CsBi2BS5 (space group C2/m), spin polarisation off; r²SCAN+rVV10; formation energy from the elements -0.66 eV/atom
NaSe (space group P63/mmc); DFT-r2SCAN; formation energy from the elements -1.00 eV/atom; vs measured: formation enthalpy = -193.9 kJ/mol (reaction calorimetry in liquid ammonia)
PH3S (space group P-1); r²SCAN+D4; V/N 14.8 Å³ per atom
CuTe (space group Pmmn), spin polarisation off; DFT-PBE; crystal density 6.22 g/cm3; E_coh per atom 3.03 eV/atom; DOS at the Fermi level 0.36 per eV per atom; vs measured: CuTe (Pmmn): cohesive energy = 578 kJ/mol (heats of formation); CuTe (orthorhombic, Pmmn): density = 7.09 g/cm³ (298 K)